DFT results

* In2Ga2SeTe3 (space group Fmm2), at 4.5 GPa: PBE+D4 volume 24.9 Å³/atom
* RhPtO4 (space group No. 65): vdW-DF volume 11.4 Å³/atom
* Hf3CN2 (space group P6322): PET-MAD-S 1.6 (machine-learned potential) volume 11.9 Å³/atom
* In2GaAs3 (space group No. 44): DFT-PBEsol volume 26.3 Å³/atom
* SrMg2CaH8 (space group No. 164): DFT (LDA) volume 15.4 Å³/atom
* V2SeS (space group No. 12), -1.5% [010] uniaxial strain: DFT-PBEsol volume 13.9 Å³/atom
* GeSi4 (space group No. 160), +3% [11-20] uniaxial strain: SevenNet-l3i5 (machine-learned potential) volume 21.3 Å³/atom
* orthorhombic ZnSiN2 (space group No. 33), +2.4% equibiaxial strain in (010): DFT-PBEsol volume 10.6 Å³/atom
* In4AlP5 (space group No. 44), P = 2 GPa: DFT-PBE volume 24.4 Å³/atom
* AuAg2In2 (space group No. 41): DFT-PBEsol volume 20.6 Å³/atom
* Sb2Se3 (space group Pnma): MACE-MPA-0+D3(BJ) (machine-learned potential) volume 27.4 Å³/atom [expt.: volume 26.92 Å³/atom (diffraction)]
* Ti3MoSi4 (space group Pm): PET-MAD-S 1.6 (machine-learned potential) volume 14.5 Å³/atom